When Lu<sub>3</sub>NbO<sub>7</sub> (Pnma) is calculated with mBEEF, the calculated smallest direct gap is 3.229 eV. In the lab, Lu3NbO7 (alloy, Fm-3m) shows a band gap of 3.8 eV (absorption edge in optical transmission).
We ran HSE06 on BaCa5O6 (C2/m) (-1.5% biaxial strain in the (001) plane) and found that its calculated smallest direct gap is 4.807 eV, its energy relative to the unstrained cell is 5.044 meV/atom and its mean in-plane stress, positive in tension is -3.306 GPa.
We ran AM05 on ordered Ga<sub>0.5</sub>Al<sub>0.5</sub>N (Cm) ((100)-plane biaxial strain: +1.5%) and found that its calculated smallest direct gap is 2.749 eV.
When Hf<sub>2</sub>O<sub>8</sub>PbZr (P-42m) is calculated with mBEEF, the calculated smallest direct gap is 2.904 eV.
When Al<sub>2</sub>Te<sub>3</sub> (I4<sub>1</sub>md) is calculated with HSE06, the calculated smallest direct gap is 2.678 eV, the shear modulus (Hill average) is 12.35 GPa, the Young's modulus (Hill average) is 30.63 GPa, the elastic constant C11 is 51.70 GPa, the elastic constant C12 is 10.09 GPa and the elastic constant C13 is 6.86 GPa. Measurements on Al2Te3 (hexagonal, P63mc) find a band gap of 2.2 eV.
We ran evGW0@r²SCAN on C<sub>15</sub>H<sub>26</sub>O<sub>3</sub>S (P1) and found that its calculated smallest direct gap is 7.491 eV.
We ran GLLB-SC on ordered NaSe<sub>0.5</sub>S<sub>0.5</sub> (P6<sub>3</sub>mc) ((10-10)-plane biaxial strain: +0.8%) and found that its calculated smallest direct gap is 2.112 eV.
When Si7Ge2Sn5 (R3m) (-0.8% biaxial strain in the (10-10) plane) is calculated with HSE06, the calculated smallest direct gap is 0.331 eV.
We ran HSE06 on Bi<sub>2</sub>O<sub>6</sub>Sr (P-31m) (uniaxially strained by +2% along [11-20]) and found that its calculated smallest direct gap is 2.738 eV and its median energy of the optical transitions is 8.577 eV.
We ran GLLB-SC on I<sub>6</sub>K<sub>2</sub>Pt (P4/mnc) and found that its calculated smallest direct gap is 1.352 eV. As measured, it has an optical gap of 1.36 eV (powder).
We ran LDA (VWN) on PbHg3S2Se2 (Fmm2) and found that its calculated smallest direct gap is 1.138 eV.
When TiPt2S3Se3 (P3m1) (-1.6% biaxial strain in the (0001) plane) is calculated with HSEsol, the calculated smallest direct gap is 0.803 eV.